compound & space group & system & functional & calculated E$_{g}$ [eV] & experiment \\
\hline
Sc2 Se2 Sn1 Te2 & P1, #1 & - & LC-ωPBE & 4.49 & - \\
Sc$_{4}$CuZnGa$_{2}$ intermetallic & R$\bar{3}$m, #166 & - & vdW-DF3-opt1 & 0.00 & - \\
NaTi2PbO6 & C2/c & - & HSE06 hybrid DFT & 0.00 & - \\
Cu$_{2}$In intermetallic & C2/m, #12 & - & DFT (PBEsol) & 0.00 & - \\
pyrite-type GeN$_{2}$ & - & -0.5% (001) biaxial strain & r2SCAN meta-GGA & 2.99 & - \\
Ti$_{4}$ZnRh intermetallic & P4/nmm, #129 & [110] axis strained uniaxially by +1.5% & vdW-DF3-opt2 & 0.00 & - \\
BaScCuTe2Se & Cmc21 & - & DFT (PBEsol) & 0.18 & - \\
SnO2 & P21/c & - & DFT-LDA & 0.46 & SnO2 (rutile, P42/mnm): band gap 3.8 eV (powder, UV-vis-NIR diffuse reflectance) \\